Computed values

hexagonal diamond silicon (11-20) (space group #194), 15.3 Å film, hydrogen-capped by PBE0@PBE -> computed electronic band gap 2.11 eV; vs measured: bulk Si (4-layer polytype, P63/mmc): band gap 1.2 eV (optical transmission)
In2CO (space group #156) by PW91 -> DOS within ~0.2 eV of E_F 0.201 states/eV per atom
alpha-cristobalite SiO2 (space group P41212), (001) surface, 10.6 Å film by MACE-MPA-0 (machine-learned potential) -> surface energy per unit area 1.89 J/m2; vs measured: SiO2 (phase not stated): mean surface energy 0.287 J/m²
SrCu2O3 (space group Pmmn), (100) surface, 8.0 Å film by r2SCAN+D4 (remark: doubtful: the gap is so narrow that the bands may be crossed or inverted) -> computed E_g (direct) 0.169 eV
CuZnS2 (11-20) (space group #156), 5.6 Å film by r²SCAN (remark: doubtful: it includes the strain energy of another functional's geometry) -> surface energy per unit area 0.56 J/m2
TaWN2 (11-20) (space group #156), 9.2 Å film by GGA-PBE -> surface energy per unit area 1.08 J/m2
Mo3TaS6Se2 (space group #156), neutral molybdenum-site vacancy (V_Mo) (site 3 of 3), 36-atom cell, from the pure elements by PBE+D3(BJ) -> E_form 6.76 eV
HfZrTiN3 (space group Imm2) by GGA-PBE -> unit-cell parameter a 3.169 Å, b 4.478 Å, c lattice constant 9.496 Å, calculated density 8.864 g/cm^3, ⟨d_NN⟩ 2.211 Å, shortest interatomic distance 2.197 Å
Sr2Sc2CAs2 (space group #187), barium incorporated on the strontium sublattice (Ba_Sr), 1 in 8 by GGA-PBEsol -> unit-cell parameter a 4.010 Å, c lattice constant 12.57 Å, average nearest-neighbor distance at the 4-coordinate dopant site 3.051 Å, relative variation of the volume per atom 0.903 %
Ge2Si (space group C2/m), (100) surface, 12.0 Å film, hydrogen-capped by GGA-PBE -> distance between the slab's top and bottom atomic planes, not counting H 9.972 Å, shortest distance between non-H atoms 2.367 Å
MoRu2Ir2Al4 (space group #156), neutral aluminum-site vacancy (V_Al) (next to 6 Al and 4 Ir), 36-atom cell, from the pure elements by PET-MAD-S 1.6 (machine-learned potential) (remark: doubtful: a label or description may not fit the structure that was computed) -> E_form 2.34 eV
CaHfIrZn (110) (space group #216), 7.0 Å film by GGA-PBEsol -> E_vac − E_F 3.63 eV
Sb2STe2 (space group R3m) by HSE (remark: doubtful: the k-points may have missed a band edge, or a crossing of bands) -> computed electronic band gap 0.67 eV
PdTiMoS6 (space group #8), arsenic incorporated on the sulfur sublattice (As_S) (site 4 of 6), 1 in 18 by PBE+D3(BJ) -> substitutional energy 1.14 eV
wurtzite gallium phosphide (10-10) (space group #186), 13.4 Å film by PBE+D3(BJ) -> surface energy per unit area 0.89 J/m2; vs measured: GaP (zinc-blende, F-43m): surface energy 1.9 J/m² ((110) face)
tetradymite (Bi2Te2S) (space group R-3m), sheet, 2 layers by r²SCAN -> average electron effective mass 0.10 m₀
Ti3NbCN3 (11-20) (space group #160), 4.5 Å film by GGA-PBEsol -> ⟨d_NN⟩ 2.053 Å, slab thickness d between the centres of the outermost atoms 3.189 Å, shortest interatomic distance 2.000 Å
Fe2PtNi (space group #47) by GGA-PBE (remark: without LO-TO splitting) -> highest optical phonon frequency at Γ 252 1/cm
TiNbO4 (space group Cmmm), (100) surface, 6.6 Å film by vdW-DF (remark: doubtful: it includes the strain energy of another functional's geometry) -> surface energy per unit area 0.53 J/m2
SrHfCu10 (space group #191) by vdW-DF-cx -> computed E_LUMO − E_HOMO 0.000 eV
Si5C7 (space group #8) by r²SCAN -> mean separation ⟨d⟩ between silicon and its 3 closest neighbors 2.008 Å
LiBi8InTe14 (space group #10) by PBE+D3(BJ) -> unit-cell parameter a 7.532 Å, b 4.375 Å, c lattice constant 23.47 Å, calculated density 7.684 g/cm^3, ⟨d_NN⟩ 3.040 Å, cell angle beta (conventional cell) 90.02 degrees
Zn4SO3 (space group #215) by PET-OMAD-S+D3(BJ) (machine-learned potential) -> mean atomic volume 13.1 A^3/atom
Hf2ZrSeS5, neutral antisite selenium on the sulfur sublattice (Se_S) (site 2 of 3) in a sheet, 36-atom cell by HSE03 -> ionization energy 6.56 eV